{"compound": "CoFeNi2", "space_group": "No. 25", "method": "SevenNet-0 (machine-learned potential)", "volume per atom [Å³/atom]": 11.0}
{"compound": "KSn2", "space_group": "No. 227", "method": "DFT (PBEsol)", "volume per atom [Å³/atom]": 30.9}
{"compound": "HfN4Sr2Zr", "space_group": "No. 12", "method": "vdW-DF-C09", "volume per atom [Å³/atom]": 14.2}
{"compound": "hexagonal NiS", "system": "[1-100] axis strained uniaxially by -1%", "method": "DFT (PBEsol)", "volume per atom [Å³/atom]": 12.7, "expt.": "unstrained NiS (P63/mmc): volume 13.71 Å³/atom (300 K, diffraction)"}
{"compound": "O3SrZr", "space_group": "No. 62", "system": "[010] axis strained uniaxially by +0.75%", "method": "PET-OMat-S+D3(BJ) (machine-learned potential)", "volume per atom [Å³/atom]": 13.9, "expt.": "unstrained O3SrZr (Pnma): volume 13.79 Å³/atom (diffraction)"}
{"compound": "AlIn3N4", "space_group": "No. 12", "method": "MACE-MPA-0 (machine-learned potential)", "volume per atom [Å³/atom]": 11.8}
{"compound": "Al2GaInO6", "space_group": "No. 8", "method": "DFT (PBEsol)", "volume per atom [Å³/atom]": 10.8}
{"compound": "Fe9PtPd2", "space_group": "P4/mmm", "method": "DFT (PBEsol)", "volume per atom [Å³/atom]": 12.5}